Computed values

trigonal MgCd3Zn2Te6 (#156), Cl_Te center (site 6 of 6), 1 in every 18 substituted by PBEsol -> lattice parameter a 4.491 Å, lattice parameter c 22.10 Å, mean dopant-site bond length (CN = 4) 2.914 Å, relative change in volume per atom 0.647 %
rhombohedral Hf2CS (#166) by PBE -> lattice parameter a 3.407 Å, lattice parameter c 18.04 Å
willemite-II Si3N4, C_N center, 1 in every 16 substituted by PBE -> lattice parameter a 6.515 Å, mean dopant-site bond length (CN = 3) 1.831 Å, relative change in volume per atom 1.213 %
trigonal MgCuZnO3 (#156) by PBEsol -> lattice parameter a 3.213 Å, lattice parameter c 7.776 Å, mass density 4.807 g cm⁻³, average nearest-neighbor distance ⟨dNN⟩ 1.949 Å, smallest interatomic separation 1.941 Å
BiSbTe3, nanosheet, in-plane strain εxx = εyy = +3% by LDA -> lattice parameter a 4.391 Å, geometric thickness (center to center of the outermost atoms) 7.111 Å
monoclinic Si3Ge3N8 (#6) by PBEsol -> lattice parameter a 7.815 Å, cell length b 2.995 Å, lattice parameter c 7.845 Å, mass density 4.313 g cm⁻³, average nearest-neighbor distance ⟨dNN⟩ 1.762 Å, β angle of the conventional unit cell 119.7 deg
trigonal MgGeN2 (#156), at a (0001) biaxial strain of +1.6%, indices referred to the ordered structure's axes by PBEsol -> lattice parameter a 3.260 Å, lattice parameter c 5.328 Å
Zr2CSn MAX phase by r2SCAN -> lattice parameter a 3.376 Å, lattice parameter c 14.66 Å; vs measured: a = 3.358, c = 14.57 Å (211 MAX phase)
La2Ni5Cu5 (Amm2) by PBE -> lattice parameter a 8.126 Å, cell length b 5.098 Å, lattice parameter c 8.752 Å, mass density 8.144 g cm⁻³, average nearest-neighbor distance ⟨dNN⟩ 2.552 Å, average nearest-neighbor distance around La (CN = 18) 3.144 Å
MgCdZn2S4 (R3m), Al substituting for Zn (site 2 of 2), 1 in 8 by PBE -> lattice parameter a 3.987 Å, lattice parameter c 39.30 Å, mean dopant-site bond length (CN = 4) 2.337 Å, relative change in volume per atom 1.281 %
perovskite KMgF3 (Pm-3m), Rb substituting for K, 1 in 7 by r2SCAN -> lattice parameter a 3.983 Å, mean dopant-site bond length (CN = 12) 2.843 Å, relative change in volume per atom 0.897 %
hexagonal Co3Pd (#187), Pt_Pd center, with 11.1% platinum by PBEsol -> lattice parameter a 2.567 Å, lattice parameter c 8.144 Å, mean dopant-site bond length (CN = 12) 2.595 Å, relative change in volume per atom 0.270 %
Mn3Sn, slab cut parallel to the (0001) plane, roughly 8 angstroms thick by PBEsol -> lattice parameter a 5.366 Å, average nearest-neighbor distance ⟨dNN⟩ 2.514 Å, geometric thickness (center to center of the outermost atoms) 6.918 Å
monoclinic Sn2Ge3 (#8), Sb_Ge center (site 5 of 6), with 16.7% antimony by PBEsol -> lattice parameter a 14.38 Å, cell length b 4.363 Å, lattice parameter c 10.63 Å, mean dopant-site bond length (CN = 4) 2.858 Å, relative change in volume per atom 6.166 %
trigonal Ga2SeS (#156) by PBE+D3(BJ) -> lattice parameter a 3.682 Å, lattice parameter c 15.59 Å, mass density 4.545 g cm⁻³, average nearest-neighbor distance ⟨dNN⟩ 2.409 Å, mean interlayer d-spacing 7.796 Å
tetragonal PbSn4Se5 (#139) by PBE -> lattice parameter a 4.306 Å, lattice parameter c 30.46 Å, mass density 6.332 g cm⁻³, average nearest-neighbor distance ⟨dNN⟩ 3.014 Å, smallest interatomic separation 2.997 Å
Heusler VMn2Al by PBEsol (remark: doubtful) -> lattice parameter a 5.757 Å, mass density 6.537 g cm⁻³, average nearest-neighbor distance ⟨dNN⟩ 2.493 Å, smallest interatomic separation 2.493 Å; vs measured: a = 5.897 Å (L2_1 Heusler, polycrystal, 298 K, annealed, X-ray diffraction)
orthorhombic W2S3Se (#31) by PBE+D3(BJ) -> lattice parameter a 3.184 Å, cell length b 5.509 Å, lattice parameter c 12.32 Å, mass density 8.344 g cm⁻³, average nearest-neighbor distance ⟨dNN⟩ 2.427 Å, mean interlayer d-spacing 6.160 Å
Ti (P6/mmm) by PBEsol -> lattice parameter a 4.514 Å, lattice parameter c 2.800 Å; vs measured: a = 4.625, c = 2.813 Å (ω, hP2, metastable, decompressed)
monoclinic Sn4AsS2Cl (#6) by rev-vdW-DF2 -> lattice parameter a 4.578 Å, cell length b 4.086 Å, lattice parameter c 11.17 Å, mass density 5.163 g cm⁻³, average nearest-neighbor distance ⟨dNN⟩ 2.669 Å, β angle of the conventional unit cell 90.58 deg
tetragonal Zn3PbSn2P6 (#115), S_P center (site 2 of 3), 1 in every 12 substituted by PBE -> lattice parameter a 4.101 Å, lattice parameter c 17.09 Å, mean dopant-site bond length (CN = 4) 2.560 Å, relative change in volume per atom 1.256 %
hexagonal MnB2 (#191), Cu_Mn center, 1 in every 8 substituted by PBEsol -> lattice parameter a 2.991 Å, lattice parameter c 2.909 Å, mean dopant-site bond length (CN = 12) 2.266 Å, relative change in volume per atom 1.245 %
chalcopyrite CuInSe2 (#122), Ga_In center, 1 in every 8 substituted by r2SCAN -> lattice parameter a 5.781 Å, lattice parameter c 11.60 Å, mean dopant-site bond length (CN = 4) 2.460 Å, relative change in volume per atom -1.453 %
GeSi3 (C2) by PBE -> lattice parameter a 9.535 Å, cell length b 6.756 Å, lattice parameter c 6.751 Å, mass density 3.381 g cm⁻³, average nearest-neighbor distance ⟨dNN⟩ 2.374 Å, β angle of the conventional unit cell 134.9 deg
monoclinic GeSi2O6 (#5), Bi_Si center, 1 in every 8 substituted by r2SCAN -> lattice parameter a 9.090 Å, cell length b 5.049 Å, lattice parameter c 5.435 Å, mean dopant-site bond length (CN = 4) 2.101 Å, relative change in volume per atom 6.859 %
hexagonal Mg2In (#189) by PBEsol -> lattice parameter a 8.263 Å, lattice parameter c 3.416 Å; vs measured: a = 8.27, c = 3.42 Å (Fe2P type)
cinnabar HgTe by PBE -> lattice parameter a 4.740 Å, lattice parameter c 10.43 Å
trigonal ZrPCl (#156), S_Cl center, doped at 1 in 9, biaxially strained by +2.4% in the (0001) plane by PBE+D3(BJ) -> lattice parameter a 3.744 Å, lattice parameter c 5.782 Å, mean dopant-site bond length (CN = 3) 2.588 Å, relative change in volume per atom -1.449 %
ScNbPS2 (R3m) by PBE+D3(BJ) -> lattice parameter a 3.503 Å, lattice parameter c 26.21 Å, mass density 4.165 g cm⁻³, average nearest-neighbor distance ⟨dNN⟩ 2.484 Å, mean interlayer d-spacing 8.738 Å
RuCuAl2 (P4/mmm) by PBE -> lattice parameter a 3.073 Å, lattice parameter c 5.725 Å, mass density 6.712 g cm⁻³, average nearest-neighbor distance ⟨dNN⟩ 2.590 Å, smallest interatomic separation 2.577 Å
trigonal CdZn2Te3 (#156) by r2SCAN -> lattice parameter a 4.420 Å, lattice parameter c 10.91 Å
tetragonal Y2Pd2Pb (#127) by r2SCAN -> lattice parameter a 7.785 Å, lattice parameter c 3.714 Å; vs measured: a = 7.726, c = 3.678 Å (diffraction)